{"formula": "K2S2O5", "sg": "P21/m", "xc": "rMGGAC", "theoretical band gap [eV]": 4.0}
{"formula": "orthorhombic gallium sesquiselenide", "sg": "Imm2", "lab value": "Ga2Se3 (Cc): volume = 24.56 Å³/atom (diffraction)", "xc": "PBEsol", "volume per atom [Å³/atom]": 24}
{"formula": "RbGdIn2I6", "sg": "R3", "xc": "PBEsol", "second-order elastic constant C33 [GPa]": 11.06, "second-order elastic constant C44 [GPa]": 4.29, "largest local spin magnetic moment μ_spin [μ_B]": 6.924, "Poisson's ratio (Hill)": 0.410, "longitudinal wave speed cL in a polycrystal [km/s]": 1.771, "polycrystalline transverse sound velocity [km/s]": 0.693}
{"formula": "Hf4O2AsTe", "sg": "P-6m2", "xc": "HSE06", "density of states within about 0.2 eV of the Fermi energy [states/eV per atom]": 0.512}
{"formula": "Ga2NSb", "sg": "Pmc21", "case": "at 2 GPa", "xc": "PBEsol", "remark": "without LO-TO splitting", "ω_max(Γ) [1/cm]": 572}
{"formula": "LiCu3", "sg": "Pm-3m", "case": "+1.2% shear strain between [110] and [001]", "xc": "HSE06", "remark": "doubtful", "⟨vF⟩ [10⁵ m/s]": 9.535}
{"formula": "Si5C3Ge2", "sg": "I-4m2", "xc": "GFN1-xTB (tight binding)", "second-order elastic constant C33 [GPa]": 219.4, "second-order elastic constant C44 [GPa]": 87.10, "Poisson's ratio (Hill)": 0.273, "empirical-model Hv [GPa]": 11.58, "longitudinal wave speed cL in a polycrystal [km/s]": 8.344, "polycrystalline transverse sound velocity [km/s]": 4.659}
{"formula": "Ti4InMgC2", "sg": "P-6m2", "xc": "OFR2", "remark": "doubtful: it includes the strain energy of another functional's geometry", "formation energy per atom [eV per atom]": -0.7}
{"formula": "Pb5Si3", "sg": "Amm2", "xc": "r2SCAN", "density of states within about 0.2 eV of the Fermi energy [states/eV per atom]": 0.421}
{"formula": "Ga2CS", "sg": "I-42d", "case": "on the lattice of Al2CS", "xc": "r2SCAN", "average distance from each atom to its closest neighbor [Å]": 2.061, "avg. NN distance at the Ga site (2 neighbors) [Å]": 1.956}
{"formula": "Sc2TiB6", "sg": "P6/mmm", "xc": "PET-OMAD-S (machine-learned potential)", "frequency of the lowest Γ-point optical mode (negative values denote imaginary frequencies) [1/cm]": 295.3}
{"formula": "Ga4AlPN3Sb", "sg": "Cm", "xc": "r2SCAN", "formation energy per atom [eV per atom]": -0.3}
{"formula": "L12 Pt3Sn", "sg": "Pm-3m", "case": "+1% biaxial strain in the (001) plane", "lab value": "unstrained Pt3Sn (Pm-3m): volume = 16.00 Å³/atom (diffraction)", "xc": "HSE06", "volume per atom [Å³/atom]": 16}
{"formula": "ZrMoS3Te", "sg": "P3m1", "xc": "r²SCAN+rVV10", "crystal density [g/cm³]": 5.143, "average distance from each atom to its closest neighbor [Å]": 2.548, "unit cell dimension a [Å]": 3.510, "c [Å]": 12.44, "avg. NN distance at the Mo site (6 neighbors) [Å]": 2.466}
{"formula": "Ge3Si11", "sg": "I-4m2", "xc": "HSE06", "remark": "doubtful: it includes the strain energy of another functional's geometry", "formation energy per atom [eV per atom]": 0.0}
{"formula": "cuprous aluminum tetrabromide", "sg": "I-4", "xc": "LDA+U", "electron band mass [mₑ]": 0.30}
{"formula": "barium silicide", "sg": "P63/mmc", "case": "lattice fixed to that of SrSi2", "xc": "r2SCAN", "average distance from each atom to its closest neighbor [Å]": 2.651, "avg. NN distance at the Ba site (12 neighbors) [Å]": 3.432}
{"formula": "1T-niobium(IV) selenide", "case": "uniaxial strain ∥ [1-100]: +1.5%", "lab value": "unstrained NbSe2 (P-6m2): volume = 22.24 Å³/atom (diffraction)", "xc": "vdW-DF-cx", "volume per atom [Å³/atom]": 22}
{"formula": "Al3PAs2", "sg": "P3m1", "case": "at 1.5 GPa", "xc": "r2SCAN", "frequency of the lowest Γ-point optical mode (negative values denote imaginary frequencies) [1/cm]": 71.94, "directionally averaged lattice thermal conductivity κL at 300 K [W/(m K)]": 63.28, "in-plane (⊥ c) lattice thermal conductivity at 300 K [W/(m K)]": 70.07, "c-axis phonon thermal conductivity κph at T = 300 K [W/(m K)]": 49.70, "orientation-averaged phonon thermal conductivity at 300 K for isotopically pure material [W/(m K)]": 63.28}
{"formula": "VSn2S3Se3", "sg": "R3", "xc": "r²SCAN+D3(BJ)", "frequency of the lowest Γ-point optical mode (negative values denote imaginary frequencies) [1/cm]": 57.32}
{"formula": "La2YAlN", "sg": "P4/mmm", "xc": "HSE06", "theoretical band gap [eV]": 0.0}
{"formula": "YNiB2", "sg": "Amm2", "case": "uniaxial strain ∥ [100]: +1.5%", "xc": "HSEsol", "theoretical band gap [eV]": 0.0}
{"formula": "MgCd4Te5", "sg": "I-4", "xc": "DSH", "theoretical band gap [eV]": 2.2}
{"formula": "2H-metallic silver", "case": "strained +2.25% in shear between [11-20] and [0001]", "xc": "PET-OMAD-S (machine-learned potential)", "strain energy [meV atom⁻¹]": 0.979, "τ [GPa]": 0.779}